First-principles data

## rutile MnF2 (P42/mnm)
OFR2 results
spin moment of Mn: 4.13 μB
measured: ordered moment 5 μB (rutile, for Mn)

## blythite (Mn5Si3O12)
RPBE results
spin moment of Mn: 4.35 μB

## L21 Mn2VGa
optB86b-vdW results
spin moment of Mn: 1.33 μB
spin moment of V: 0.69 μB
measured: ordered moment -1.28 μB (for Mn, 295 K, neutron diffraction at room temperature), ordered moment 0.71 μB (for V, 295 K, neutron diffraction at room temperature)

## YMnO3 (P63cm)
PBEsol results
spin moment of Mn: 3.00 μB
measured: ordered moment 3 μB (hexagonal P6_3cm, for Mn, approximate value, below Neel temperature, neutron diffraction)

## Mn3Al2Si3O12 (Ia-3d)
BEEF-vdW results
spin moment of Mn: 4.30 μB

## manganous bromide (P-3m1)
BLYP results
remark: it relaxed far from the starting structure
spin moment of Mn: 4.42 μB
measured: ordered moment 5 μB (trigonal, for Mn, 1.35 K)

## Mn3Sn (P6_3/mmc)
LAK results
spin moment of Mn: 4.03 μB
measured: ordered moment 3 μB (hexagonal, AB-stacked breathing kagome, for Mn, neutron diffraction)

## wolframite-type manganese(II) molybdate (P2/c)
PBE0 results
spin moment of Mn: 4.15 μB

## rock-salt manganous oxide
vdW-DF-cx results
spin moment of Mn: 4.01 μB
measured: ordered moment 4.79 μB (for Mn)

## bismuth manganese trioxide (C2/c)
revPBE results
spin moment of Mn: 3.38 μB
measured: BiMnO3 (monoclinic perovskite, C2): ordered moment 3.2 μB (for Mn, 20 K, neutron powder diffraction)

## L21 Pd2MnSn
rev-vdW-DF2 results
spin moment of Mn: 3.90 μB
measured: ordered moment 4.2 μB (for Mn)

## barium manganese arsenide (I4/mmm)
LAK results
spin moment of Mn: 4.08 μB
measured: ordered moment 3.9 μB (ThCr2Si2 type, for Mn)

## mullite-type BiMn2O5
BEEF-vdW results
spin moment of Mn: 3.12 μB

## NaMnF3 (Pnma)
r2SCAN0 results
spin moment of Mn: 4.28 μB

## thortveitite-type dimanganese diphosphate (C2/m)
PBEsol results
spin moment of Mn: 4.09 μB

## α-manganous sulfate
PBE results
spin moment of Mn: 4.12 μB
measured: ordered moment 4.8 μB (orthorhombic, for Mn, 4.2 K)

## Na2MnGe2Se6 (I4/mcm)
LDA results
spin moment of Mn: 3.89 μB

## tetragonal dimanganese boride (I4/mcm)
vdW-DF-cx results
spin moment of Mn: 0.80 μB
spin moment of B: 0.00 μB

## manganese metagermanate (Pbca)
AM05 results
spin moment of Mn: 4.01 μB
measured: ordered moment 4.27 μB (orthorhombic, for Mn, 1.1 K, Mn II site)

## SrMn2As2 (P-3m1)
BLYP results
spin moment of Mn: 3.63 μB
measured: ordered moment 3.6 μB (trigonal CaAl2Si2-type, for Mn, neutron diffraction)

## Heusler Ru2MnGa (Fm-3m)
PBEsol results
spin moment of Mn: 2.47 μB

## Heusler Mn2VAl (Fm-3m)
BEEF-vdW results
spin moment of Mn: 1.48 μB
spin moment of V: 0.87 μB
measured: ordered moment 1.5 μB (L21, for Mn, 298 K, neutron powder diffraction), ordered moment 0.9 μB (for V, by neutron diffraction)

## Mn4Nb2O9 (P-3c1)
BLYP results
spin moment of Mn: 4.00 μB
measured: ordered moment 5 μB (trigonal, for Mn, 4.2 K)

## helvine (Be3Mn4Si3O12S)
r2SCAN+D3 results
remark: D3 may have made this false
spin moment of Mn: 4.02 μB

## hauerite (MnS2) (Pa-3)
PBE results
spin moment of Mn: 3.95 μB
measured: ordered moment 5 μB (pyrite, for Mn)

## hübnerite (manganese tungsten oxide)
RPBE results
spin moment of Mn: 4.06 μB
measured: ordered moment 4.42 μB (for Mn)

## tetragonal dimanganese antimonide (P4/nmm)
r2SCAN results
spin moment of Mn: 4.25 μB
measured: ordered moment 2.1 μB (Cu2Sb type, for Mn, Mn1 site, antiparallel to Mn2)

## pyrophanite (manganese metatitanate)
PBE+D3 results
remark: D3 may have made this false
spin moment of Mn: 3.90 μB
measured: ordered moment 4.55 μB (powder, for Mn, 4.2 K, neutron diffraction)

## scacchite (manganous chloride)
HSE06 results
spin moment of Mn: 4.51 μB

## BaMn2P2 (I4/mmm)
vdW-DF3-opt2 results
spin moment of Mn: 1.43 μB
measured: ordered moment 4.2 μB (ThCr2Si2-type tetragonal, powder, for Mn, neutron diffraction)

## holmium manganite (P6_3cm)
revPBE results
remark: 4f moments left out
spin moment of Mn: 3.10 μB
measured: ordered moment 3.1 μB (for Mn, roughly, at 2 K, by neutron diffraction, on a powder)

## C1b MnNiSb
PBE0 results
spin moment of Mn: 4.14 μB
spin moment of Ni: 0.04 μB
measured: ordered moment 3.85 μB (half-Heusler, for Mn, spin moment only, XMCD sum rules), ordered moment 0.19 μB (for Ni, 15 K, polarized neutron scattering)